First-principles data

Ca₂VO₃ [P3̄m1] was studied in MACE-MPA-0 (machine-learned potential) (remark: not the ground state), where its cell volume per atom equals 12.7 Å³ per atom.
AuAg [R3̄m] was studied in MS2, where its cell volume per atom equals 16.8 Å³ per atom.
Within MEAM (force field), Mn₆CoNi [P6̄m2] (2 + 2 superlattice) is found to have a cell volume per atom of 12.0 Å³ per atom.
Within LDA, AgCuCdSnSe4 [I-4] is found to have a cell volume per atom of 24.6 Å³ per atom.
ordered Hf₀.₅Ti₀.₅Ir [Pmmm] (3 + 3 superlattice) was studied in SevenNet-l3i5 (machine-learned potential), where its cell volume per atom equals 16.5 Å³ per atom.
Within LDA, Mg2Cd2CoCu3 [P4/mmm] (2 + 2 superlattice) (remark: doubtful) is found to have a cell volume per atom of 14.2 Å³ per atom.
Mn [P6/mmm] was studied in PET-OMat-S (machine-learned potential), where its cell volume per atom equals 10.8 Å³ per atom. Experimentally, Mn (I-43m) has a volume of 12.21 Å³/atom (298 K, diffraction).
Within r2SCAN, ordered GaAs₀.₅P₀.₅ [Pca2₁] (2 + 2 superlattice) is found to have a cell volume per atom of 21.4 Å³ per atom.
Within PBEsol, Ni₆SnSb [P6̄m2] (1 + 1 superlattice) is found to have a cell volume per atom of 12.4 Å³ per atom.
Ag4InBi [F-43m] was studied in r2SCAN, where its cell volume per atom equals 20.9 Å³ per atom.
Within HSE03, TaTiSi [P4/mbm] (1 + 1 superlattice) is found to have a cell volume per atom of 15.6 Å³ per atom.
Within PBEsol, chalcopyrite CuBSe2 [I-42d] is found to have a cell volume per atom of 16.6 Å³ per atom.
Within r2SCAN, ordered Cd₀.₅Hg₀.₅Te [P4/mmm] (3 + 3 superlattice) is found to have a cell volume per atom of 28.4 Å³ per atom.
Within HSE06, Rb₂AgCuTe₂ [P6̄m2] is found to have a cell volume per atom of 33.4 Å³ per atom.
BSi2As [I-42d] was studied in PET-MAD-S 1.6 (machine-learned potential), where its cell volume per atom equals 16.2 Å³ per atom.
CaCoAuSiGe [Imm2] (1 + 1 superlattice) was studied in PBEsol, where its cell volume per atom equals 17.1 Å³ per atom.
Ba₃PtPd₄Au₄ [C2/m] (1 + 1 superlattice) was studied in PET-OMat-S (machine-learned potential), where its cell volume per atom equals 22.2 Å³ per atom.
ordered Ba₀.₅Sr₀.₅Zn₂Bi₂ [P4/mmm] (1 + 1 superlattice) was studied in r2SCAN, where its cell volume per atom equals 27.9 Å³ per atom.
Within PET-OMat-S (machine-learned potential), NbFeCo₄ [F4̄3m] is found to have a cell volume per atom of 12.2 Å³ per atom.
rock-salt CdO was studied in r2SCAN, where its cell volume per atom equals 13.0 Å³ per atom. Measurements on it find a volume of 12.94 Å³/atom (diffraction).
MnPt4Ni3 [I4/mmm] was studied in PBEsol, where its cell volume per atom equals 13.0 Å³ per atom.
Within MACE-MPA-0 (machine-learned potential), LaIr₂AsSi [I4mm] is found to have a cell volume per atom of 18.3 Å³ per atom.
UCo4Sn [F-43m] was studied in PET-OMat-S (machine-learned potential), where its cell volume per atom equals 14.1 Å³ per atom.
Zr₂PdPtCu₂In₂ [Pmmm] (2 + 2 superlattice) was studied in r2SCAN, where its cell volume per atom equals 17.3 Å³ per atom.